Computed values

crystal  symmetry  case  method  remark  calculated direct band gap [eV]  expt.
rhombohedral Ca2NI  No. 166  -1% uniaxial strain along [11-20]  PBEsol+D3(BJ)  -  2.333  -
monoclinic ordered GaSe0.625S0.375  No. 8  -  HSE06@PBE  -  1.993  -
ordered W0.5Mo0.5S2  -  2D sheet  HSE06  -  2.238  -
Pb8S3Se5  P2/m  -  HSEsol  -  0.555  -
In2O3  C2/m  +2% biaxial strain in the (100) plane  HSE06@PBE  -  2.345  unstrained In2O3 (Ia-3): band gap 2.61 eV
cubic PbHfO3  No. 221  -  HSE06@PBE  -  3.526  PbHfO3 (perovskite, Pbam): band gap 3.4 eV (optical measurement)
rhombohedral Sc2AlGaO6  No. 146  +3.6% biaxial strain in the (0001) plane  GW (G0W0@PBE)  -  5.353  -
zinc-blende CdTe  F-43m  -0.5% uniaxial strain along [111]  HSE06  -  1.393  unstrained CdTe (F-43m): band gap 1.49 eV (300 K)
orthorhombic HfSi2O6  No. 21  -  HSEsol  -  6.863  -
rhombohedral CdSnO3  No. 155  +3% biaxial strain in the (11-20) plane  LDA  doubtful: the gap is so narrow that the bands may be crossed or inverted  0.267  unstrained CdSnO3 (Pnma): band gap 3.0 eV (powder)
rhombohedral Ca2SrP2O8  No. 166  -  r2SCAN+rVV10  -  6.169  -
Ga2SeS  P-6m2  +1% uniaxial strain along [1-100]  HSE06@PBE  -  1.717  -
orthorhombic Sr2ZrTiO6  No. 38  -  PW91  -  3.155  -
skutterudite IrSb3  -  on the lattice of CoSb3  optB88-vdW  -  0.336  -
CsAuBr3  C2/m  -  HSE06  -  1.123  CsAuBr3 (distorted perovskite, I4/mmm): optical gap 1.6 eV (optical reflectivity)
GeSb2Se4  -  2D sheet  revPBE  doubtful: the gap is so narrow that the bands may be crossed or inverted  0.365  -
tetragonal ordered Mg0.75Zn0.25O  No. 123  -  HSE03  -  5.093  -
Ag3AsO3  R3c  +1% biaxial strain in the (0001) plane  AM05  -  2.234  -
inverse perovskite Ca3PbO  -  +1% uniaxial strain along [110]  r²SCAN  -  0.152  -
GaAlAs2  Pmn21  -  HSE06@PBE  -  1.746  -
monoclinic W3MoS2Se6  No. 6  -  PBE+D3(BJ)  -  1.147  -
rhombohedral LaLuAl2O6  No. 155  -  HSE06@PBE  -  7.105  -
trigonal ordered ZnSe0.5Te0.5  No. 156  -  HSE06@PBE  -  1.364  ZnSe0.5Te0.5 (alloy, F-43m): band gap 2.12 eV
monoclinic ScGa3Al4N8  No. 8  -  LDA  -  3.099  -
Ga2TeSe  R3m  at 2 GPa  HSE06@PBE  -  0.782  GaTe0.5Se0.5 (alloy, monoclinic, C2/m): band gap 1.8 eV (nanostructure, photoluminescence)
Ga2AlAs3  I-4m2  -  WC  -  0.776  -
pyrochlore Lu2Ti2O7  -  at 8 GPa  PBE  -  2.684  -
orthorhombic ordered Ga0.5Al0.5N  No. 26  -  PBEsol  -  2.985  -
trigonal GeSi2  No. 164  -  vdW-DF-C09  -  0.997  -
tetragonal MgHfO3  No. 140  -  PBE  -  2.087  -
Pb2HfTiO6  P4mm  -  PBEsol  -  2.553  -
triclinic Li4AlGa3O8  No. 1  -2.4% biaxial strain in the (001) plane  SCAN  -  4.300  -